compound & symmetry & system & measured & functional & remark & result \\
\hline
monoclinic Ni2F5 & #15 & - & - & PBEsol & - & mean distance from the Ni site to its 6 nearest neighbours 1.930 Å \\
Pt8Al & I4/mmm & - & - & GFN1-xTB (tight binding) & - & lowest optical phonon at the zone centre (negative if imaginary) 74.17 cm⁻¹ \\
Heusler Ni2CuSn & - & under uniaxial strain of +1% in the [110] direction & - & optB88-vdW & - & theoretical band gap 0.00 eV \\
W3In & P4/mmm & - & - & HSE06 & - & formation energy 0.50 eV per atom \\
monoclinic K3BAs2 & #15 & - & - & HSE06 & - & theoretical band gap 1.99 eV \\
tetragonal TaCo4Al5 & #123 & - & - & HISS & - & volume 12.0 Å³ per atom \\
Mn2Ni3Zn & P-3m1 & - & - & PBEsol & - & volume 11.6 Å³ per atom \\
hexagonal scandium antimonide & #194 & NiAs-type before relaxation & - & RPA@r²SCAN & - & energy relative to the rocksalt structure -19.54 meV/atom \\
USbSe & P4/nmm & - & saturation moment per atom = 0.56 μB (5 K, spontaneous moment from easy-axis magnetisation) & rVV10 & - & magnetic moment 0.91 μB per atom \\
monoclinic GaAlN2 & #8 & - & - & HSE06@PBE & - & theoretical smallest direct gap 4.281 eV \\
triclinic C22H12N2O2S & #2 & pressure: 2 GPa & - & HSE06+D3(BJ) & - & theoretical band gap 1.29 eV \\
tetragonal Ru2CuAl & #123 & - & - & PBEsol & - & volume 12.8 Å³ per atom \\
monoclinic VMoCr2C2 & #6 & - & - & r2SCAN & - & elastic Debye temperature 693.4 K \\
orthorhombic Si2CGe & #35 & under uniaxial strain of +3% in the [001] direction & - & r2SCAN & - & volume 15.3 Å³ per atom \\
tetragonal SnGe4SeTe4 & #139 & - & - & PET-MAD-S 1.6 (machine-learned potential) & - & lowest optical phonon at the zone centre (negative if imaginary) -97.57 cm⁻¹ \\
C20H10N2 & P-1 & at 4.5 GPa & - & LDA & - & hole mass (harmonic mean over directions) 2.221 m_e \\
triclinic C6H8B2O4 & #2 & - & - & SevenNet-l3i5+D3(BJ) (machine-learned potential) & - & formation energy -0.74 eV per atom \\
tetragonal HfCoGe2 & #129 & - & - & r2SCAN & - & density of states within about 0.2 eV of the Fermi level 0.429 states/eV per atom; shear modulus (Hill average) 87.86 GPa; Young's modulus (Hill average) 219.1 GPa; elastic constant C11 246.7 GPa; elastic constant C12 97.14 GPa; elastic constant C13 103.8 GPa \\
tetragonal Pd2CuSn & #123 & - & - & r2SCAN & - & volume 15.3 Å³ per atom \\
orthorhombic Cu2InBi3 & #38 & - & - & r2SCAN & - & density of states within about 0.2 eV of the Fermi level 0.388 states/eV per atom \\
PtMn & P4/mmm & +3% biaxial strain in the (100) plane, other dimensions held & unstrained PtMn (P4/mmm): band gap = 0 eV (metallic, no gap) & HSE06 & - & theoretical band gap 0.00 eV \\
ilmenite-type magnesium metasilicate & - & under uniaxial strain of -4.5% in the [1-100] direction, other dimensions fixed & - & r2SCAN & - & hole mass (harmonic mean over directions) 1.449 m_e; energy relative to the unstrained cell 28.85 meV/atom; uniaxial stress, positive in tension -23.69 GPa \\
hexagonal Ru3GaGe2 & #191 & ordered P6/mmm structure with 60% unlike-atom pairs & - & r2SCAN & - & theoretical band gap 0.00 eV \\
monoclinic NaInAs & #12 & (001) in-plane biaxial strain of -1% & - & HSE06 & doubtful & theoretical band gap 0.22 eV \\